marcasite-type iron diselenide / vdW-DF2 / incompressibility 87 GPa; vs measured: bulk modulus = 121.6 GPa (marcasite-type orthorhombic, single crystal, 300 K, single-crystal X-ray microdiffraction in diamond anvil cell)
calcium hexaboride (Pm-3m) / B3LYP / incompressibility 152 GPa; vs measured: bulk modulus = 170 GPa (powder, synchrotron XRD in a diamond anvil cell at room temperature)
γ-CuI (F-43m) / r2SCAN0 / incompressibility 40 GPa; vs measured: bulk modulus = 36.6 GPa (powder, high-pressure neutron diffraction)
orthorhombic LaGaO3 (Pnma) / r2SCAN, Reuss's bound at 300 K / incompressibility 172 GPa; vs measured: bulk modulus = 165 GPa (second-order Birch-Murnaghan fit to published V-P data)
C14 TiCr2 (P63/mmc) / revTPSS / incompressibility 216 GPa; vs measured: bulk modulus = 159 GPa (C14)
rock salt yttrium monosulfide / hybrid DFT (HSE06) / incompressibility 101 GPa; vs measured: bulk modulus = 93 GPa
epsilon-FeSi (P213) / revPBE / incompressibility 210 GPa; vs measured: bulk modulus = 172 GPa (B20, powder, X-ray diffraction in multianvil apparatus)
hcp erbium / revTPSS / incompressibility 46 GPa; vs measured: bulk modulus = 41.07 GPa (hexagonal close-packed)
barium zinc fluoride (Cmc21) / LAK, Reuss's bound, as under hydrostatic pressure / incompressibility 61 GPa
antifluorite magnesium silicide / HSEsol / incompressibility 59 GPa; vs measured: bulk modulus = 57 GPa
yttrium gallium garnet (Ia-3d) / DFT (r2SCAN) / incompressibility 176 GPa; vs measured: bulk modulus = 175 GPa (garnet, single crystal, from measured elastic constants, Brillouin scattering)
stibnite antimony trisulfide / HSEsol / incompressibility 26 GPa; vs measured: bulk modulus = 26.9 GPa (pressure-volume equation of state)
perovskite YTiO3 (Pnma) / DFT (r2SCAN) / incompressibility 194 GPa; vs measured: bulk modulus = 163 GPa (orthorhombic perovskite (GdFeO3 type), 295 K, synchrotron powder XRD in diamond-anvil cell)
B2 YMg / r2SCAN+rVV10 / incompressibility 45 GPa; vs measured: bulk modulus = 42 GPa (Voigt average from measured stiffnesses)
fcc iridium / r2SCAN+D4 / incompressibility 389 GPa; vs measured: bulk modulus = 355 GPa
3R-cuprous chromite / r2SCAN, Reuss's bound, as under hydrostatic pressure / incompressibility 158 GPa; vs measured: bulk modulus = 156 GPa (delafossite, powder, 298 K, 3rd-order Birch-Murnaghan fit, high-pressure XRD)
rock salt ytterbium monoselenide (Fm-3m) / DFT-PBE / incompressibility 50 GPa; vs measured: bulk modulus = 61 GPa (powder, high-pressure X-ray diffraction)
2H-tin disulfide / BEEF-vdW, Reuss's bound, as under hydrostatic pressure / incompressibility 16 GPa; vs measured: bulk modulus = 29 GPa (berndtite, single crystal, linear P-V fit to 5 GPa, static compression)
rhombohedral bismuth selenide (R-3m) / LAK, Reuss's bound, as under hydrostatic pressure / incompressibility 24 GPa; vs measured: bulk modulus = 32.9 GPa (powder, equation-of-state fit)
lanthanum hexaboride (Pm-3m) / BLYP / incompressibility 165 GPa; vs measured: bulk modulus = 164 GPa (CaB6 type)
NbRh3 (Pm-3m) / r2SCANh / incompressibility 286 GPa
Re2C (P63/mmc) / DFT (LDA) / incompressibility 446 GPa; vs measured: bulk modulus = 405 GPa (powder XRD under compression)
CeRhAs (Pnma) / DFT-PBEsol / incompressibility 100 GPa; vs measured: bulk modulus = 70 GPa (250 K, synchrotron powder XRD in a diamond anvil cell to 2.5 GPa)
gadolinium hexaboride (Pm-3m) / vdW-DF-cx / incompressibility 170 GPa; vs measured: bulk modulus = 190 GPa (single crystal, 298 K, X-ray compression)